Calculated properties

ordered In0.5Ga0.5P0.5As0.5 (#160) ((0001) in-plane biaxial strain of -2%) was studied in GGA-PBE, where its V/N equals 24 Å³ per atom. PbSn2S3 (#164) was studied in GGA-PBEsol, where its V/N equals 24 Å³ per atom. wurtzite InP was studied in GGA-PBEsol, where its V/N equals 25 Å³ per atom. As measured, InP (F-43m) has a volume of 25.03 Å³/atom (diffraction). Within PET-MAD-S 1.6 (machine-learned potential), monoclinic WO3 (P21/c) (at 2 GPa) is found to have a V/N of 13 Å³ per atom. Experimentally, WO3 (P21/c) at ambient pressure has a volume of 13.22 Å³/atom (diffraction). γ-CuTi (#129) ((110) in-plane biaxial strain of +1.5%) was studied in DFT-LDA, where its V/N equals 14 Å³ per atom. Experiment gives unstrained CuTi (P4/nmm) a volume of 14.22 Å³/atom (diffraction). Al4Cu3Ag3La2 (#38) (-1.6% [010] uniaxial strain) was studied in r²SCAN, where its V/N equals 18 Å³ per atom. ordered Si0.5Ge0.5 (#166) was studied in GGA-PBE, where its V/N equals 22 Å³ per atom. NiCu (Cmmm) was studied in GGA-PBE, where its V/N equals 11 Å³ per atom. Within GGA-PBEsol, TiTa5C6 (#65) (-0.75% [100] uniaxial strain) is found to have a V/N of 11 Å³ per atom. Within optB88-vdW, SnTaS3Te (#156) is found to have a V/N of 24 Å³ per atom. PbTiSrBaO6 (#25) was studied in GGA-PBE, where its V/N equals 15 Å³ per atom. TiNbSr2O6 (#123) (-0.8% [001] uniaxial strain) was studied in PET-MAD-S 1.6 (machine-learned potential), where its V/N equals 13 Å³ per atom.